TiV2 (space group Fd-3m) (-0.75% uniaxial strain along [111]) was studied in DFT-PBEsol, where its mean density of states in a window of roughly ±0.2 eV centred on EF equals 2.577 states/eV per atom, its E(ε) − E(0) equals -0.071 meV/atom and its σ (uniaxial, tension positive) equals 0.155 GPa.
FeMn (space group P4/mmm, No. 123) (uniaxial [001] strain of +1.6%) was studied in MEAM (force field) (remark: without LO-TO splitting), where its highest optical phonon frequency at Γ equals 209 cm^-1.
TlPbI3 (thallium lead iodide) (space group Pm-3m, No. 221) was studied in PET-MAD-S 1.6 (machine-learned potential), where its volume equals 49.1 Å³ per atom. When TlPbI3 (Cmcm) is measured, the volume is 40.81 Å³/atom (diffraction).
Within DFT-PBE, O4SiSn (space group C2, No. 5) ((001) plane strained biaxially by -3%, remaining dimensions unchanged) is found to have a computed lowest direct band-gap energy E_dir of 2.902 eV.
Within DFT-r2SCAN, Al7IrPt4 (space group P2/m, No. 10) is found to have a mean density of states in a window of roughly ±0.4 eV centred on EF of 0.288 states/eV per atom.
Within DFT-PBEsol, CHfNNb (space group P4/mmm, No. 123) (+1% equibiaxial strain in (001)) is found to have a relative change in the (001) interplanar spacing of -0.425 %.
CuMg (space group Pm-3m) (+0.75% shear strain between [001] and [110]) was studied in DFT-r2SCAN (remark: without LO-TO splitting), where its highest optical phonon frequency at Γ equals 245 cm^-1.
Within PBE+U, FeO6Os2 (space group P21/c, No. 14) is found to have a volume of 11.0 Å³ per atom.
O6Sr2VZr (space group P4/mmm, No. 123) (+3% equibiaxial strain in (001)) was studied in DFT-PBEsol, where its D(EF) equals 0.273 states/eV per atom, its spin polarisation near the Fermi level equals 100 % and its largest local spin magnetic moment μ_spin equals 0.942 μB.
half-Heusler CoSbZr (space group F-43m, No. 216) was studied in DFT-PBE, where its heat of formation equals -0.77 eV atom⁻¹.
Hf3Zr3N4 (space group Cm) (+2% uniaxial strain along [001]) was studied in DFT-PBEsol, where its mean density of states in a window of roughly ±0.2 eV centred on EF equals 0.445 states/eV per atom, its E(ε) − E(0) equals 5.026 meV/atom and its σ (uniaxial, tension positive) equals 6.239 GPa.
Within DFT-r2SCAN, pyrite iridium dioxide is found to have a compression modulus of 327 GPa.